Computed values

compound, space group, case, method, remark, result, observed
(101)-oriented tetragonal La1 P2 Ru2 surface, I4/mmm, t_film = 7.5 Å, PBE+rVV10L, -, density of states within about 0.2 eV of the Fermi level 0.766 states/eV per atom, -
Sb4Se5S, Pmn21, "sheet, 2 layers", LAK, -, electron affinity 3.95 eV, -
trigonal ordered CdS0.5Se0.5, P3m1, "Se-site Bi (BiSe), 1 out of 9", hybrid DFT (HSE06), -, theoretical widest gap near the Fermi level 0.380 eV; largest spin moment on one atom 0.418 μB, -
alpha-trisilicon tetranitride, -, "Si-site Ga (GaSi) (site 2 of 2), 1 out of 12", PBE+D3(BJ), -, theoretical widest gap near the Fermi level 4.526 eV; theoretical gap between filled and empty levels 0.000 eV, "undoped Si3N4 (P31c): optical gap = 5.6 eV (powder, diffuse reflectance edge)"
tetragonal ordered Cu2Sb0.5As0.5, P4mm, -, optB88-vdW, -, density of states within about 0.4 eV of the Fermi level 0.312 states/eV per atom, -
orthorhombic Hf1 O6 Pb2 Ti1, Pmm2, "O-site F (FO) (next to 1 Hf), 8.33% F substitution", DFT (PBE), doubtful, change in volume per atom 2.587 %, -
(001)-oriented rock-salt potassium fluoride surface, -, t_film = 21.2 Å, revTPSS, -, ionization energy 6.03 eV, KF (Fm-3m): ionisation energy = 10.44 eV (photoelectric threshold)
monoclinic Cd3 Se1 Te2, C2, -, DFT (PBEsol), -, density of states within about 0.4 eV of the Fermi level 0.069 states/eV per atom, -
GeSnO4, Cmmm, "(010) surface, 6.6 Å film", DFT (PBE), -, electron affinity 6.29 eV, -
monoclinic Al1 B3 N4, Pm, "neutral vacant B site (VB) (site 3 of 3), relative to the pure elements, supercell of 32 atoms", rev-vdW-DF2, -, formation energy 7.86 eV, -
platinum, -, "substitutional Ga dopant (GaPt), 1 out of 27", DFT (PBE), -, substitution energy -1.69 eV, -
rock-salt lead(II) telluride, Fm-3m, "Te-site Br (BrTe), 1 out of 16", SCAN, -, theoretical widest gap near the Fermi level 0.630 eV; theoretical gap between filled and empty levels 0.000 eV, "undoped PbTe (rock salt, Fm-3m): band gap = 0.31 eV (300 K)"